AlCu(001) (C2/m), 4.3 Å film / rVV10 / vacuum work function 4.72 eV
CoAg2Cu(010) (C2/m), 4.0 Å film / PBEsol / vacuum work function 4.42 eV
HfCr2(10-10) (P6_3/mmc), 8.6 Å film / PBEsol / vacuum work function 3.75 eV
L21 LuCu2In(110), 9.1 Å film / PBEsol / vacuum work function 3.93 eV
β-MoTe2, isolated sheet, 2 layers / rev-vdW-DF2 / vacuum work function 4.66 eV [measured: MoTe2 (1T' (monoclinic), P21/m): work function = 4.5 eV (film, UPS)]
Ru2PtNi(010) (C2/m), 5.4 Å film / r2SCAN+rVV10 / vacuum work function 4.86 eV
4H-Cu(0001), 10.4 Å film / PBEsol (remark: doubtful: the k-mesh, or the interpolation on it, may be too coarse) / vacuum work function 5.01 eV [measured: Cu (phase not stated): work function = 4.65 eV (clean surface in vacuum)]
TiOBr (Pmmn), isolated sheet, 1 layer / vdW-DF-cx / vacuum work function 4.71 eV
TlGaTeS (R3m), sheet, 1 layer / PBEsol+D3(BJ)-ATM / vacuum work function 4.39 eV
delafossite PrCuO2(11-20), 3.7 Å film / PBE / vacuum work function 2.78 eV
L21 MnFe2Si(110), 5.8 Å film / PBEsol (remark: doubtful) / vacuum work function 4.73 eV
TiPS3 (R-3), isolated sheet, 3 layers / PBE+D3(BJ) / vacuum work function 4.23 eV
S-phase MgCuAl2(001), 10.7 Å film / PW91 / vacuum work function 4.24 eV
HfSiC2(11-20) (P6_3mc), 5.0 Å film / LDA / vacuum work function 3.75 eV
CuAl2-type AgIn2(101), 6.5 Å film / PBEsol / vacuum work function 4.12 eV
InFe3O4Cl4, isolated sheet / RPBE (remark: not the ground state) / vacuum work function 6.31 eV
TaTiSi2(010) (Cmmm), 11.1 Å film / PBE / vacuum work function 4.02 eV
Ti4AgCu(110) (P4/mmm), 6.2 Å film / r2SCAN / vacuum work function 3.99 eV
LaRhGe3(100) (I4mm), 4.5 Å film / PBE / vacuum work function 4.20 eV
ordered TiSi0.5Ge0.5(010) (C2/m), 5.4 Å film / revPBE / vacuum work function 3.93 eV
RuIr(10-10) (P-3m1), 7.0 Å film / PBEsol / vacuum work function 5.25 eV
GeSi4C(11-20) (P3m1), 7.2 Å film / MS2 / vacuum work function 4.89 eV
CrB(001) (Cmcm), 4.4 Å film / PBEsol (remark: doubtful) / vacuum work function 4.65 eV [measured: CrB (Cmcm): work function = 3.03 eV (298 K)]
SrAlGe (P-6m2), (11-20) surface, 10.8 Å film / LDA / vacuum work function 3.90 eV